DFT results

| crystal | symmetry | system | lab value | functional | result |
|---|---|---|---|---|---|
| BaZnSbF | P4/nmm, tetragonal | - | volume 24.08 Å³/atom (293 K, diffraction) | r²SCAN | volume 24 Å³/atom |
| RaAg2S2 | I4_1/amd, tetragonal | - | - | HSE06 | calculated band gap 3.2 eV |
| NiSn2 | Fm-3m, cubic | - | - | r²SCAN | formation energy -0.1 eV/atom |
| Ba2PbGeO6 | Fm-3m, cubic | no spin | - | PBE | formation energy -1.9 eV/atom |
| FeCo3 | Pm-3m | - | - | PBE | formation energy 0.0 eV/atom |
| Fe3PdN | Pm-3m | - | - | r2SCAN+rVV10 | net magnetic moment 1.7 μB/atom |
| EuCrO2 | P4/mmm | - | - | r2SCAN+U | energy of the trivalent state above the divalent one 0.63 eV per ion; shrinkage in volume from the divalent to the trivalent state 6.3 % |
| Fe2Ga | P6_3/mmc, hexagonal | - | - | PBE | largest atomic moment 2.35 μB; magnetisation 1.37 T; size of the spin polarisation at Fermi level 53 %; lead of parallel spins over the best other order 95 meV per magnetic atom |
| Ag2SnTe2 | P6_3/mmc, hexagonal | - | - | r2SCAN+rVV10 | net magnetic moment 0.0 μB/atom |
| Rb2BeTe2 | Ibam | - | - | r²SCAN | volume 36 Å³/atom |
| K2SnS2 | P21/m | - | - | r2SCAN+rVV10 | net magnetic moment 0.0 μB/atom |
| La7Pt3 | P6_3mc, hexagonal | - | - | r²SCAN | formation energy -0.8 eV/atom |
| Cs3Al7O12 | R3m, rhombohedral | - | - | r²SCAN | net magnetic moment 0.0 μB/atom |
| Li2MgHgSb2 | P-4m2, tetragonal | - | - | r2SCAN+rVV10 | density 5.49 g/cm³; energy above competing phases 22 meV/atom; cohesive energy 2.38 eV/atom |
| SrBe2N2 | I4/mcm, tetragonal | - | - | PBE | net magnetic moment 0.0 μB/atom |
| CdP2O6 | P2_12_12_1, orthorhombic | - | CdP2O6 (C2/c): volume 13.41 Å³/atom (296 K, diffraction) | r²SCAN | volume 13 Å³/atom |
| MgPt2In | I4/mmm, tetragonal | - | - | r²SCAN | volume 16 Å³/atom |
| Ca3Al2Ge2 | Immm, orthorhombic | - | - | r²SCAN | density 3.05 g/cm³; energy above competing phases -12 meV/atom; cohesive energy 3.64 eV/atom; states at Fermi level 0.25 per eV per atom |
| K3FeS4 | Fmm2, orthorhombic | - | - | PBE | calculated band gap 0.2 eV |
| Ni9O8F2 | C2/m, monoclinic | - | - | r2SCAN+U | volume 10 Å³/atom |
| Gd2Pd2In | P4/mbm, tetragonal | - | - | r²SCAN | shear modulus 36 GPa; Young's modulus 94 GPa |
| LiIn2SbO6 | Pmn21 | - | - | r²SCAN | volume 12 Å³/atom |
| BaZnBr4 | I-42m, tetragonal | - | - | r2SCAN+rVV10 | net magnetic moment 0.0 μB/atom |
| Cs2NiCoO4 | C2, monoclinic | - | - | r2SCAN+U | density 5.18 g/cm³; energy above competing phases 97 meV/atom |
| Ca7Se6Cl2 | Fm-3m, cubic | - | - | r²SCAN | electronic permittivity by r2SCAN 4.69 |
| P4O8 | C2/c, monoclinic | - | - | r²SCAN | calculated band gap 4.8 eV |
| Cs2TlInF6 | C2/m, monoclinic | - | - | r²SCAN | volume 21 Å³/atom |
| Tc3Sb | P6_3/mmc, hexagonal | - | - | a learned potential, on a structure that the potential relaxed and DFT didn't | volume by a learned potential, on a structure that it relaxed and DFT didn't 15.49 Å³ per atom; formation energy by a learned potential, on a structure that it relaxed and DFT didn't 0.224 eV per atom; energy above rivals by a learned potential, on a structure that it relaxed and DFT didn't 265 meV per atom |
| Tl4V2O7 | P-3m1, trigonal | - | - | r²SCAN | net magnetic moment 0.0 μB/atom |
| Y2CH2 | P-3m1, trigonal | - | - | r²SCAN | net magnetic moment 0.0 μB/atom |
| TlAlF4 | I4/mcm, tetragonal | - | - | an optimally tuned hybrid (PBE-based) | tuned share of exact exchange at short range 57.4 %; spread of the Wannier function that it's tuned on 1.00 Å² |
| YAuZn | Imm2 | - | - | r²SCAN | formation energy -0.7 eV/atom |